Calculated properties

crystal  symmetry  case  functional  result  measured
Sb4Se3  R-3m  at p = 3 GPa  r²SCAN+D3(BJ)  wavenumber of the lowest-lying optical phonon at the Brillouin zone centre (negative if imaginary) 37.77 1/cm  -
δ-gallium(II) selenide  -  uniaxial strain ε = +1% along [1-100]  PET-OMat-S+D3(BJ) (machine-learned potential)  cell volume per atom 24.7 Å^3/atom  unstrained GaSe (P63mc): volume = 24.41 Å³/atom (diffraction)